DFT results

According to DFT-r2SCAN, MgPtPdSn [F-43m] has a crystal density of 11.03 g/cm^3, a mean nearest-neighbour distance of 2.791 Å, an a-axis length of 6.445 Å and an average nearest-neighbor distance at the 8-coordinate Sn site of 2.791 Å.
According to DFT-r2SCAN, HgGaSe₂ [R-3m] has a crystal density of 8.122 g/cm^3, a mean nearest-neighbour distance of 2.736 Å, an a-axis length of 3.867 Å and an average nearest-neighbor distance at the 6-coordinate Hg site of 2.949 Å.
At the DFT-HSE06 level, PbAl₂Si₂O₈ [P-3] shows a crystal density of 4.084 g/cm^3, a mean nearest-neighbour distance of 1.708 Å, an a-axis length of 5.224 Å, a lattice parameter c of 7.662 Å and an average nearest-neighbor distance at the 6-coordinate Pb site of 2.645 Å. As measured, PbAl2Si2O8 (P-3) has a = 5.25 Å (powder XRD). As measured, PbAl2Si2O8 (triclinic lead feldspar) has a density of 4.093 g/cm³.
According to DFT-r2SCAN, ordered Hg₀.₅Zn₀.₅SiBi₂ [I-4] has a crystal density of 7.457 g/cm^3, a mean nearest-neighbour distance of 2.730 Å, an a-axis length of 6.428 Å, a lattice parameter c of 12.48 Å and an average nearest-neighbor distance at the 4-coordinate Si site of 2.709 Å.
At the DFT-HSE06 level, CaGa₂Se₄ (calcium selenogallate) [P-42m] shows a crystal density of 4.025 g/cm^3, a mean nearest-neighbour distance of 2.488 Å, an a-axis length of 5.489 Å, a lattice parameter c of 6.783 Å and an average nearest-neighbor distance at the 4-coordinate Ca site of 2.836 Å. Experimentally, CaGa2Se4 (BaIn2Se4 type, Fddd) has a density of 4.68 g/cm³ (directly measured density).
At the DFT-r2SCAN level, CSi7 [Cm] shows a crystal density of 2.502 g/cm^3, a mean nearest-neighbour distance of 2.134 Å, an a-axis length of 12.14 Å, a lattice parameter b of 3.642 Å, a lattice parameter c of 6.359 Å and a β angle of the conventional unit cell of 100.0 deg.
According to DFT-r2SCAN, L12 Mn₃Ge (-1.2% uniaxial deformation along [001]) has a crystal density of 7.316 g/cm^3, a mean nearest-neighbour distance of 2.664 Å, a shortest center-to-vertex distance in the Mn coordination polyhedron of 2.664 Å, a maximum first-shell Mn–neighbour separation r_max of 2.685 Å and a mean strain normal to the load axis of 0.372 %.
According to DFT-r2SCAN, YZr2 [R-3m] has a crystal density of 5.725 g/cm^3, a mean nearest-neighbour distance of 3.194 Å, an a-axis length of 3.358 Å, a lattice parameter c of 24.18 Å and an average nearest-neighbor distance at the 12-coordinate Zr site of 3.311 Å.
At the r2SCAN+rVV10 level, Mo₃S₅Se [Cm] shows a crystal density of 5.207 g/cm^3, a mean nearest-neighbour distance of 2.379 Å, an a-axis length of 13.38 Å, a lattice parameter b of 3.240 Å, a lattice parameter c of 8.425 Å and a β angle of the conventional unit cell of 113.0 deg.
According to DFT-r2SCAN, ordered Al₀.₅Ga₁.₅S₂Te [Cm] has a crystal density of 3.959 g/cm^3, a mean nearest-neighbour distance of 2.346 Å, an a-axis length of 12.44 Å, a lattice parameter b of 7.139 Å, a lattice parameter c of 7.124 Å and a β angle of the conventional unit cell of 124.7 deg.
At the DFT-r2SCAN level, Zr₄NbV₃W₄ [P2/m] shows a crystal density of 10.40 g/cm^3, a mean nearest-neighbour distance of 2.791 Å, an a-axis length of 5.362 Å, a lattice parameter b of 5.309 Å, a lattice parameter c of 7.548 Å and a β angle of the conventional unit cell of 90.21 deg.
According to DFT-r2SCAN, ordered Sr₀.₂₅Ca₀.₇₅O [Pm-3m] (+3% equibiaxial strain in (001)) has a crystal density of 3.668 g/cm^3, a mean nearest-neighbour distance of 2.415 Å, a shortest center-to-vertex distance in the Sr coordination polyhedron of 2.415 Å, a maximum first-shell Sr–neighbour separation r_max of 2.524 Å and an out-of-plane strain ε⊥ for the (001) orientation of -1.467 %.
According to DFT-r2SCAN, Ni2CuIn4 [I4/mmm] has a crystal density of 8.720 g/cm^3, a mean nearest-neighbour distance of 2.705 Å, an a-axis length of 6.266 Å, a lattice parameter c of 6.210 Å and an average nearest-neighbor distance at the 12-coordinate In site of 2.914 Å.
At the DFT-HSE06 level, BaYNO [P4/mmm] shows a crystal density of 5.932 g/cm^3, a mean nearest-neighbour distance of 2.556 Å, an a-axis length of 3.615 Å, a lattice parameter c of 5.489 Å and an average nearest-neighbor distance at the 6-coordinate Ba site of 2.619 Å.
According to r2SCAN+D3(BJ), ordered Bi₂S₀.₅Se₁.₅Te [R3m] has a crystal density of 7.452 g/cm^3, a mean nearest-neighbour distance of 2.931 Å, an a-axis length of 4.207 Å, a lattice parameter c of 59.31 Å and a mean first-shell distance at the Bi site of 2.989 Å.
According to DFT-r2SCAN, ZrMoZn6 [P4/mmm] has a crystal density of 7.791 g/cm^3, a mean nearest-neighbour distance of 2.735 Å, an a-axis length of 3.958 Å, a lattice parameter c of 7.883 Å and an average nearest-neighbor distance at the 12-coordinate Zn site of 2.796 Å.
According to DFT-r2SCAN, BaPd₃Au₂ [P6/mmm] has a crystal density of 11.47 g/cm^3, a mean nearest-neighbour distance of 2.838 Å, an a-axis length of 5.671 Å, a lattice parameter c of 4.420 Å and an average nearest-neighbor distance at the 18-coordinate Ba site of 3.488 Å.
At the DFT-HSE06 level, CsRbK₂ZnP₂ [R3m] shows a crystal density of 2.629 g/cm^3, a mean nearest-neighbour distance of 2.945 Å, an a-axis length of 5.772 Å, a lattice parameter c of 27.84 Å and a mean first-shell distance at the P site of 2.213 Å.
According to DFT-HSE06, vacancy-ordered double perovskite cesium tellurium bromide has a crystal density of 4.104 g/cm^3, a mean nearest-neighbour distance of 2.985 Å, an a-axis length of 11.22 Å and a mean first-shell distance at the Br site of 2.704 Å. Experiment gives it a = 10.919 Å (cubic).
According to DFT-r2SCAN, ordered AgGa₁.₅Al₁.₅ [R32] has a crystal density of 6.178 g/cm^3, a mean nearest-neighbour distance of 2.640 Å, an a-axis length of 7.280 Å, a lattice parameter c of 8.887 Å and an average nearest-neighbor distance at the 14-coordinate Ga site of 2.994 Å.
According to DFT-r2SCAN, ZnSi [P21/m] has a crystal density of 4.323 g/cm^3, a mean nearest-neighbour distance of 2.374 Å, an a-axis length of 4.458 Å, a lattice parameter b of 3.821 Å, a lattice parameter c of 4.607 Å and a β angle of the conventional unit cell of 113.8 deg.
According to r2SCAN+D3(BJ), Tl3Ga3SSe5 [Cm] has a crystal density of 6.324 g/cm^3, a mean nearest-neighbour distance of 2.500 Å, an a-axis length of 16.82 Å, a lattice parameter b of 3.875 Å, a lattice parameter c of 12.12 Å and a β angle of the conventional unit cell of 123.8 deg.
According to DFT-PBEsol, AgCuAl₂ [Cm] has a crystal density of 6.348 g/cm^3, a mean nearest-neighbour distance of 2.628 Å, an a-axis length of 9.038 Å, a lattice parameter b of 2.900 Å, a lattice parameter c of 4.558 Å and a β angle of the conventional unit cell of 99.18 deg.
At the DFT-r2SCAN level, LiGaSn [Fmmm] shows a crystal density of 4.967 g/cm^3, a mean nearest-neighbour distance of 2.665 Å, an a-axis length of 5.061 Å, a lattice parameter b of 9.680 Å, a lattice parameter c of 10.67 Å and an average nearest-neighbor distance at the 10-coordinate Li site of 2.829 Å.
At the DFT-r2SCAN level, BeZn₄S₅ [I-4m2] shows a crystal density of 3.870 g/cm^3, a mean nearest-neighbour distance of 2.276 Å, an a-axis length of 3.727 Å, a lattice parameter c of 26.62 Å and an average nearest-neighbor distance at the 4-coordinate S site of 2.292 Å.
At the r2SCAN+D3(BJ) level, ordered MoTe₀.₂₅S₀.₂₅Se₁.₅ [Cm] shows a crystal density of 6.789 g/cm^3, a mean nearest-neighbour distance of 2.509 Å, an a-axis length of 26.78 Å, a lattice parameter b of 3.312 Å, a lattice parameter c of 5.728 Å and a β angle of the conventional unit cell of 101.7 deg.
According to DFT-r2SCAN, V₃Co₄Zn [R-3m] has a crystal density of 8.007 g/cm^3, a mean nearest-neighbour distance of 2.435 Å, an a-axis length of 4.051 Å, a lattice parameter c of 19.87 Å and a mean first-shell distance at the V site of 2.603 Å.
According to DFT-PBEsol, CuAl₂ (copper dialuminide) [Immm] has a crystal density of 4.549 g/cm^3, a mean nearest-neighbour distance of 2.669 Å, an a-axis length of 2.727 Å, a lattice parameter b of 3.708 Å, a lattice parameter c of 8.484 Å and an average nearest-neighbor distance at the 10-coordinate Cu site of 2.680 Å. In experiments on CuAl2 (C16, I4/mcm), the density is 4.357 g/cm³.
At the DFT-HSE06 level, InFeCl₆ [P-1] shows a crystal density of 3.380 g/cm^3, a mean nearest-neighbour distance of 2.413 Å, an a-axis length of 6.230 Å, a lattice parameter b of 6.230 Å, a lattice parameter c of 6.659 Å and an average nearest-neighbor distance at the 2-coordinate Cl site of 2.468 Å.
According to DFT-HSE06, B1 yttrium nitride (+1.5% equibiaxial strain in (001)) has a crystal density of 5.749 g/cm^3, a mean nearest-neighbour distance of 2.422 Å, a shortest center-to-vertex distance in the Y coordination polyhedron of 2.422 Å, a maximum first-shell Y–neighbour separation r_max of 2.477 Å and an out-of-plane strain ε⊥ for the (001) orientation of -0.782 %. Experimentally, unstrained YN (Fm-3m) has a density of 5.89 g/cm³ (X-ray density).
According to DFT-r2SCAN, Nb₆CN₂ [P312] has a crystal density of 8.090 g/cm^3, a mean nearest-neighbour distance of 2.169 Å, an a-axis length of 5.343 Å, a lattice parameter c of 4.961 Å and an average nearest-neighbor distance at the 3-coordinate Nb site of 2.173 Å.
At the DFT-r2SCAN level, ordered MgSi₀.₅Sn₀.₅ [I4/mmm] shows a crystal density of 3.976 g/cm^3, a mean nearest-neighbour distance of 3.033 Å, an a-axis length of 4.450 Å, a lattice parameter c of 8.242 Å and an average nearest-neighbor distance at the 12-coordinate Si site of 3.071 Å.